Computed values

Crystal & Space group & Method & Remark & Formation energy per atom [eV atom⁻¹] & measured \\
\hline
PoTeCl2 & C2/m & optPBE-vdW & - & -0.52 & - \\
ScIn2Te2S2 & Cm & BEEF-vdW & doubtful: it includes the strain energy of another functional's geometry & -0.76 & - \\
Pb$_{2}$Se$_{3}$S & Fmm2, #42 & PET-OMAD-S (machine-learned potential) & - & -0.31 & - \\
NbMo$_{3}$CN & Imm2, #44 & HSE06 & doubtful: it includes the strain energy of another functional's geometry & -0.36 & - \\
Zr2MoCN & C2 & r2SCAN+SOC & - & -0.94 & - \\
PtCu$_{3}$ & R$\bar{3}$m, #166 & LDA & doubtful: it includes the strain energy of another functional's geometry & -0.04 & PtCu3 (Pm-3m): formation enthalpy -43.19 kJ/mol (powder, direct synthesis calorimetry) \\
Ag$_{2}$SnGeAs$_{2}$ & P1, #1 & MACE-MPA-0 (machine-learned potential) & - & 0.12 & - \\
Ag5BrI4 & I4/mmm & PBEsol+D3(BJ) & - & -0.47 & - \\
TaNi$_{2}$B$_{2}$ & I4/mmm, #139 & r2SCAN+rVV10 & - & -0.57 & - \\
HfCuSn & P4/nmm, #129 & r2SCAN & - & -0.23 & - \\
W$_{2}$SSe$_{3}$ & P$\bar{3}$m1, #164 & r2SCAN+rVV10 & - & -0.42 & - \\
V$_{2}$MoPd & P4/mmm, #123 & PET-MAD-S 1.6 (machine-learned potential) & - & -0.17 & - \\
KRhTe$_{2}$ & R$\bar{3}$m, #166 & PBEsol & - & -0.61 & - \\
Ni$_{6}$Zn$_{2}$C & Fm$\bar{3}$m, #225 & HSE06 & - & -0.15 & - \\
TiTa$_{2}$W$_{3}$ & P$\bar{3}$m1, #164 & SCAN+rVV10 & - & -0.05 & - \\
RhRuLaP2 & I-4m2 & LAK & - & -1.14 & - \\
Hf$_{3}$ZrS$_{5}$Te$_{3}$ & P3m1, #156 & r2SCAN & doubtful: it includes the strain energy of another functional's geometry & -1.50 & - \\
CaNi$_{2}$Si & R$\bar{3}$m, #166 & MS1 & - & -0.43 & - \\
Na$_{2}$PbGeSe$_{4}$ & Cm, #8 & BLYP & doubtful: it includes the strain energy of another functional's geometry & -0.69 & - \\
CaHfO$_{3}$ & R3c, #161 & LDA & - & -3.81 & CaHfO3 (Pnma): formation enthalpy -433 kcal/mol (298 K) \\
Fe$_{3}$Pt$_{6}$MnNi$_{2}$ & C2/m, #12 & MS0 & not the ground state; doubtful: it includes the strain energy of another functional's geometry & -0.35 & - \\
Zr2P2TeSe & Imm2 & r2SCAN & - & -1.12 & - \\
Sc$_{2}$WC$_{2}$ & C2/c, #15 & PBEsol & - & -0.55 & - \\
MgZnP & C2/m, #12 & r2SCAN & - & -0.42 & - \\
CsBaHgSb & F$\bar{4}$3m, #216 & vdW-DF3-opt2 & - & -0.66 & - \\
MgBe$_{4}$S$_{2}$Se$_{3}$ & R3m, #160 & rVV10 & doubtful: it includes the strain energy of another functional's geometry & -0.98 & - \\
MgCuP & F-43m & PBEsol+D3(BJ) & - & -0.37 & - \\
Y2AuCu & Amm2 & r2SCAN & - & -0.61 & - \\
Cs$_{2}$Sn$_{2}$O$_{3}$ & R$\bar{3}$m, #166 & PBEsol & - & -1.49 & - \\
NbMo$_{4}$ & R$\bar{3}$m, #166 & PET-OMat-S (machine-learned potential) & - & -0.06 & - \\
ZrNbAs2 & P63mc & PBEsol & - & -0.84 & - \\
InGa$_{4}$As$_{5}$ & Imm2, #44 & r2SCAN+D3(BJ)-ATM & - & -0.42 & - \\